Calculated properties

orthorhombic BiSeI (bismuth selenoiodide) [Pnma]
functional: PBE+D3(BJ)
lattice parameter a: 8.648 Å
cell length b: 4.206 Å
lattice constant c: 10.52 Å
experiment: a = 8.697, b = 4.221, c = 10.574 Å (293 K, diffraction, on the paper's own axes)

zinc-blende GaP [F-43m], Sb substituting for P, 1 in 16
functional: PBEsol
lattice parameter a: 5.477 Å
avg. dopant–NN distance (4 neighbors): 2.561 Å
ΔV_atom/V_atom: 2.239 %